{"compound": "ordered InP₀.₂Sb₀.₈", "space_group": "#82", "system": "under 3 GPa", "method": "PET-OMAD-S (machine-learned potential)", "bulk elastic modulus [GPa]": 59}
{"compound": "Mn₂Ni₂PdCu", "space_group": "#139", "system": "I4/mmm-ordered, unlike-pair fraction 67%", "method": "DFT-r2SCAN", "a [Å]": 4.212, "c-axis lattice parameter [Å]": 17.29, "density ρ [g cm⁻³]": 8.601, "⟨d_NN⟩ [Å]": 2.542}
{"compound": "Rb3RhO4", "space_group": "I4/mmm", "system": "-3% uniaxial strain along [100], other dimensions held", "method": "DFT-PBEsol", "magnetization M [μB per atom]": 0.25}
{"compound": "WS₂", "space_group": "#187", "system": "under 2 GPa", "method": "r²SCAN+D3(BJ)", "mean atomic volume [Å3/atom]": 17.8, "experiment": "WS2 (R3m) at ambient pressure: volume 17.74 Å³/atom (diffraction)"}
{"compound": "MoAu₄", "space_group": "#12", "system": "+2% (010) biaxial strain", "method": "DFT-PBEsol", "a [Å]": 9.193, "unit cell dimension b [Å]": 3.963, "c-axis lattice parameter [Å]": 6.487, "density ρ [g cm⁻³]": 17.47, "⟨d_NN⟩ [Å]": 2.806, "shortest Mo–neighbor distance in the first coordination shell [Å]": 2.845}
{"compound": "Ti₃Cu₅", "space_group": "#65", "system": "keeping the Ti₃Co₅ lattice", "method": "DFT-PBEsol", "⟨d_NN⟩ [Å]": 2.454, "average distance from the Cu site to the atoms in its nearest-neighbour shell [Å]": 2.577}
{"compound": "CuAgZnSiSe₂Te₂", "space_group": "#5", "method": "DFT-HSE06", "calculated VBM–CBM gap [eV]": 0.92}
{"compound": "Hf₂MnRh", "space_group": "#123", "method": "RPA@r²SCAN", "formation energy [eV/atom]": -0.60}
{"compound": "Pb2BiTaO6", "space_group": "C2/m", "system": "-2% biaxial strain in the (100) plane", "method": "MACE-MPA-0 (machine-learned potential)", "strain-induced change in total energy [meV/atom]": 8.811, "avg. in-plane stress (+ = tension) [GPa]": -4.679}
{"compound": "Zr2N2Te", "space_group": "Immm", "method": "PET-OMAD-S (machine-learned potential)", "formation energy [eV/atom]": -1.52}
{"compound": "Au₄InGaAl₂S₈", "space_group": "#38", "method": "DFT-r2SCAN", "m_e* [mₑ]": 0.22}
{"compound": "Si₃C₄", "space_group": "#12", "method": "DFT-HSE06", "calculated minimum direct band gap [eV]": 2.354, "directional harmonic mean hole mass ⟨1/m_h*⟩⁻¹ [mₑ]": 0.439}
{"compound": "V₃As₂", "space_group": "#83", "system": "-4.5% (110) biaxial strain", "method": "CHGNet 0.3.0 (machine-learned potential)", "strain-induced change in total energy [meV/atom]": 16.62, "avg. in-plane stress (+ = tension) [GPa]": -4.329}
{"compound": "RbKH₂S₂O₆", "space_group": "#1", "method": "DFT-HSE06", "calculated minimum direct band gap [eV]": 6.520}
{"compound": "Ag₂AuIn", "space_group": "#123", "system": "keeping the Ni₂AuIn lattice", "method": "SCAN+rVV10", "near-Fermi-level density of states (DOS, window half-width ≈ 0.2 eV) [states/eV per atom]": 0.232, "mean magnitude of the group velocity on the Fermi surface [10⁵ m/s]": 13.61}
{"compound": "GaAl7P2As6", "space_group": "Pm", "system": "+2% biaxial strain in the (100) plane", "method": "DFT-HSE06", "calculated VBM–CBM gap [eV]": 1.92}
{"compound": "SrPd₅Ga₂", "space_group": "#71", "system": "-2.4% (100) biaxial strain", "method": "DFT-HSE06", "mean atomic volume [Å3/atom]": 17.7}
{"compound": "MgIn₂O₄", "space_group": "#64", "method": "r²SCAN0", "calculated minimum direct band gap [eV]": 3.325}
{"compound": "Al₇P₄Sb₃", "space_group": "#146", "system": "-3% (11-20) biaxial strain", "method": "DFT-r2SCAN", "mean atomic volume [Å3/atom]": 23.0}
{"compound": "BaZrSe₃", "space_group": "#140", "method": "DFT-HSE06", "calculated VBM–CBM gap [eV]": 1.29}
{"compound": "Nb₈CuNi₃", "space_group": "#12", "method": "MACE-MPA-0 (machine-learned potential)", "G_VRH [GPa]": 42.88, "VRH-averaged elastic modulus E [GPa]": 119.2, "ν_VRH": 0.390, "polycrystalline longitudinal elastic wave velocity v_l [km s⁻¹]": 5.272, "speed of sound (shear waves, polycrystal) [km s⁻¹]": 2.236, "θ_D from the mean sound velocity [K]": 299.5}
{"compound": "Pb3STe2", "space_group": "P3m1", "method": "MACE-MPA-0 (machine-learned potential)", "formation energy [eV/atom]": -0.33}
{"compound": "SrCoNiP2", "space_group": "C2", "method": "MACE-MPA-0 (machine-learned potential)", "speed of sound (shear waves, polycrystal) [km s⁻¹]": 2.497, "θ_D from the mean sound velocity [K]": 323.2}
{"compound": "Ca₂IrAlO₆", "space_group": "#12", "method": "DFT-HSE06", "magnetization M [μB per atom]": 0.20}